Computed values

According to PBEsol, the (11-20) surface of CoAg [R-3m] (5.3 Å film) has a DOS near EF (about ±0.2 eV) of 1.169 states/eV per atom, a spin polarization near EF of -69.73 % and a max. atomic spin moment ms of 1.878 μ_B.

At the MEAM (force field) level, rhombohedral iron palladium [#166] (remark: without LO-TO splitting) shows a top zone-centre optical mode of 172 cm-1.

At the HSE06 level, hexagonal Ba₄Ta₂O₉ [#176] shows a theoretical largest energy gap near the Fermi level of 5.601 eV and a theoretical energy gap between occupied and unoccupied states of 5.601 eV.

At the LDA level, a neutral lithium-on-sulfur antisite defect (site 1 of 2) in β-NaFeO2-type lithium gallium sulfide (supercell size: 32 atoms) shows a M_tot per cell of 1 μ_B and a max. atomic spin moment ms of 0.228 μ_B.

At the PBE+D3(BJ) level, monoclinic niobium(IV) selenide [#8] shows a unit-cell edge length a of 5.928 Å, a cell length b of 3.422 Å, a unit-cell edge length c of 6.502 Å, a mass per unit volume of 6.628 g/cm^3, a nearest-neighbor distance averaged over all atoms of 2.593 Å and an average distance between Se and its 3 nearest neighbours of 2.594 Å. As measured, NbSe2 (hexagonal, P63/mmc) has a density of 6.3 g/cm³ (298 K).

According to HSE06@PBE, a (112̄0) slab of trigonal In₂GaAlN₄ [#156] (film 6.7 angstroms in thickness) has a conduction band minimum below the vacuum level of 4.31 eV.

At the PET-OMat-S (machine-learned potential) level, a neutral arsenic-on-aluminum antisite defect (next to 2 As and 2 Sb) in orthorhombic Al₃As₂Sb [#44] (30-atom host supercell, chemical potentials taken from the elemental phases) shows a defect formation enthalpy ΔHf of 1.61 eV.

According to PBE, monoclinic NaLiGe₂Ta₂O₁₀ [#5] has an atomic volume of 12.9 Å3/atom.

According to WC, the (110) surface of B2 GaCo [Pm-3m] (4.1 Å film) (remark: doubtful: it includes the strain energy of another functional's geometry) has a surface energy γ of 2.06 J m⁻².

According to rev-vdW-DF2, an atomically thin sheet of alpha-germanium(II) sulfide (3-layer) has a cleaving energy of 0.52 J m⁻².

According to rev-vdW-DF2, r-BN [R3m] has a unit-cell edge length a of 2.513 Å, a unit-cell edge length c of 9.739 Å, a mass per unit volume of 2.321 g/cm^3, a nearest-neighbor distance averaged over all atoms of 1.451 Å and a mean interlayer distance of 3.247 Å. When it is measured, a = 2.504, c = 10 Å (r-BN, 298 K, X-ray structural analysis) and the density is 2.25 g/cm³ (rhombohedral).

At the PBEsol level, trigonal Cu₃InGa₂S₃Se₃ [#157] shows a mass per unit volume of 5.132 g/cm^3, a nearest-neighbor distance averaged over all atoms of 2.329 Å, a unit-cell edge length a of 6.759 Å, a unit-cell edge length c of 6.363 Å, an average distance between In and its 4 nearest neighbours of 2.604 Å and an average distance between Ga and its 4 nearest neighbours of 2.382 Å.

According to PBE, tetragonal In₄GaAs₂Bi₃ [#119] has a unit-cell edge length a of 4.580 Å, a unit-cell edge length c of 32.72 Å, a mass per unit volume of 6.317 g/cm^3, a nearest-neighbor distance averaged over all atoms of 2.788 Å and a shortest interatomic contact of 2.614 Å.

At the SevenNet-l3i5 (machine-learned potential) level, orthorhombic TiVGe₄ [#22] shows an atomic volume of 15.5 Å3/atom.

According to PBE+D3(BJ), InGaAlAs3 [P3m1] (remark: doubtful: it includes the strain energy of another functional's geometry) has a formation enthalpy of -0.27 eV per atom.

At the optB88-vdW level, a sheet of TaWS4 [Cm] (1 layer) shows a DOS near EF (about ±0.2 eV) of 0.429 states/eV per atom.

According to PBEsol, a (001) slab of CrB-type nickel monoboride (film 8.9 angstroms in thickness) has a work function φ of 5.28 eV.

According to r2SCAN, a (010) slab of monoclinic GeSi₂C₂Sn [#8] (film 5.2 angstroms in thickness) has a DOS near EF (about ±0.2 eV) of 0.338 states/eV per atom.

According to PBEsol, hexagonal Be₃LaYAs₄ [#187] (remark: doubtful: the cell and its end members may not have kept one structure) has a Be₃La₂As₄–Be₃Y₂As₄ mixing energy (P6̄m2 endmembers as reference) of 21.99 meV atom⁻¹.

At the r2SCAN level, a (001) slab of FeSi-type rhodium monogermanide (film 4.9 angstroms in thickness) shows a theoretical energy band gap of 0.00 eV. In experiments on bulk RhGe (P213), the band gap is 0 eV (a metal, no gap).

At the r2SCAN level, a (110) slab of orthorhombic ZrGeSi [#22] (film 6.6 angstroms in thickness) shows a DOS near EF (about ±0.4 eV) of 0.495 states/eV per atom.

At the PBEsol level, a neutral selenium vacancy in tetragonal SrSe₂ [#140] (24-atom simulation cell, Se-rich chemical potentials) shows a defect formation enthalpy ΔHf of 0.92 eV.

At the PBE level, a (010) slab of orthorhombic Ga₂AlSbAs₂ [#44] (film 6.3 angstroms in thickness) shows a nearest-neighbor distance averaged over all atoms of 2.525 Å, a vertical distance between the film's topmost and bottommost nuclei of 4.618 Å and a shortest interatomic contact of 2.496 Å.

According to HSE03, a (112̄0) slab of rhombohedral B₂NP [#160] (film 5.8 angstroms in thickness) has an ionization energy of 5.75 eV.